crystal & space group & system & functional & remark & result & observed \\
\hline
Ag$_8$Pb & I4/mmm, No. 139 & - & hybrid DFT (HSE06) & - & volume 18.8 Å³/atom & - \\
MgLaPd & P-62m, No. 189 & - & WC & - & density of states within about 0.2 eV of the Fermi level 0.712 states/eV per atom & - \\
C8H9NOS & P-1 & at 1.5 GPa & B1WC & - & calculated band gap 4.38 eV & - \\
Ba2Zn2Pb & C2/c & - & r2SCAN+SOC & doubtful: it includes the strain energy of another functional's geometry & formation energy -0.38 eV/atom & - \\
Nb$_2$WMoCo$_8$ & P3m1, No. 156 & - & BEEF-vdW & - & calculated band gap 0.00 eV & - \\
Hf$_3$Zr$_3$PtLi & R3, No. 146 & - & DFT (PBEsol) & - & lowest optical phonon at the zone centre (negative if imaginary) 51.29 cm⁻¹ & - \\
PbAl$_2$SnO$_6$ & P4/mmm, No. 123 & - & DFT (r2SCAN) & - & volume 10.4 Å³/atom & - \\
Mn$_2$FePtPd$_2$ & P4mm, No. 99 & uniaxial [110] strain of +3%, laterally clamped & DFT (PBEsol) & not the ground state & magnetic moment 2.02 μB/atom & - \\
Al$_2$ZrO$_5$ & Cmcm, No. 63 & - & rigid-ion Morse (force field) & - & volume 11.2 Å³/atom & - \\
PbBi2O4 & C2/m & - & DFT (r2SCAN) & doubtful & electron effective mass 0.60 m_e & - \\
FeCo$_2$Ga & Fm-3m, No. 225 & (001)-plane biaxial strain: +1.6% & DFT (PBEsol) & - & density of states within about 0.2 eV of the Fermi level 0.300 states/eV per atom; mean Fermi velocity 5.677 10⁵ m/s; spin polarisation near the Fermi level 45.68 %; largest spin moment on one atom 2.731 μB; energy relative to the unstrained cell 4.000 meV/atom; mean in-plane stress, positive in tension 3.781 GPa & - \\
CsNa$_2$As & R-3m, No. 166 & - & LDA (VWN) & - & calculated band gap 0.00 eV & - \\
BaRhPb$_3$ & I4mm, No. 107 & - & DFT (r2SCAN) & - & volume 29.3 Å³/atom & - \\
USn$_3$ & P4/mmm, No. 123 & (110)-plane biaxial strain: +4.5% & SevenNet-0 (machine-learned potential) & - & volume 26.0 Å³/atom & unstrained USn3 (Pm-3m): volume 24.49 Å³/atom (diffraction) \\
HfTi$_2$Pt$_4$Sb$_4$ & Aem2, No. 39 & - & PET-OMat-S (machine-learned potential) & - & transverse speed of sound in a polycrystal 2.168 km/s; elastic Debye temperature 256.8 K & - \\
ZrMo2SnSe8 & P2/m & - & r2SCAN+rVV10 & - & lattice constant a 6.270 Å; lattice constant b 3.603 Å; lattice constant c 12.35 Å; density 6.154 g/cm³; mean distance to the nearest neighbour 2.623 Å; β of the conventional cell 90.52 ° & - \\
MgGeO$_2$ & I4mm, No. 107 & - & DFT (LDA) & - & electron effective mass 0.64 m_e & - \\
C14H8S2 & P21/c & - & HSE06+D3 & - & lattice constant a 17.34 Å; lattice constant b 7.531 Å; lattice constant c 8.273 Å; density 1.480 g/cm³; mean distance to the nearest neighbour 1.215 Å; β of the conventional cell 93.61 ° & - \\
Sr$_2$CaZr$_3$O$_9$ & Pm, No. 6 & - & MACE-MPA-0 (machine-learned potential) & without LO-TO splitting & highest zone-center phonon 737 cm-1 & - \\
PtNi & R-3m, No. 166 & treated as non-magnetic & DFT (LDA) & - & volume 12.7 Å³/atom & - \\
Au$_{12}$Zn$_3$Cu & Im-3m, No. 229 & (001)-plane biaxial strain: +2.4% & OFR2 & - & calculated band gap 0.00 eV & - \\
Hf$_3$FeIr$_2$ & P4/mmm, No. 123 & - & PET-OMat-S (machine-learned potential) & without LO-TO splitting & highest zone-center phonon 176 cm-1 & - \\
NaAg$_2$InCl$_6$ & R3, No. 146 & - & MACE-MPA-0 (machine-learned potential) & - & shear modulus (Hill average) 6.05 GPa; Young's modulus (Hill average) 16.84 GPa; elastic constant C11 38.56 GPa; elastic constant C12 24.93 GPa; elastic constant C13 18.89 GPa; elastic constant C33 32.62 GPa & - \\
FeCr2S4 & Fd-3m & - & DFT (PBEsol) & - & volume 16.3 Å³/atom & volume 17.83 Å³/atom (diffraction) \\
CuAl8 & I4/mmm & - & DFT (PBEsol) & - & calculated band gap 0.00 eV & - \\
GeV$_5$C$_5$Sn & Pmm2, No. 25 & - & DFT (r2SCAN) & - & magnetic moment 0.27 μB/atom & - \\
Ca2Si3O8 & C2/m & -1% biaxial strain in the (001) plane & GLLB-SC & - & calculated band gap 8.33 eV & - \\
NpCu$_4$Al$_8$ & I4/mmm, No. 139 & (001)-plane biaxial strain: +4.5% & DFT (PBEsol) & - & energy relative to the unstrained cell 40.88 meV/atom; mean in-plane stress, positive in tension 8.764 GPa & - \\
ScGe$_2$ & Cmcm, No. 63 & - & PET-MAD-S 1.6 (machine-learned potential) & - & volume 18.4 Å³/atom & - \\
HfSn$_4$S$_7$Se$_3$ & P3m1, No. 156 & - & GW (G0W0 from HSE06) & - & calculated smallest direct gap 2.231 eV & - \\
C54 TiGe$_2$ & Fddd, No. 70 & ε$_{biax}$ = +1% in the (010) plane, all other strains zero & DFT (LDA) & - & density of states within about 0.2 eV of the Fermi level 0.381 states/eV per atom & - \\
MoRhCo & P2$_1$/m, No. 11 & - & hybrid DFT (HSE06) & - & calculated band gap 0.00 eV & - \\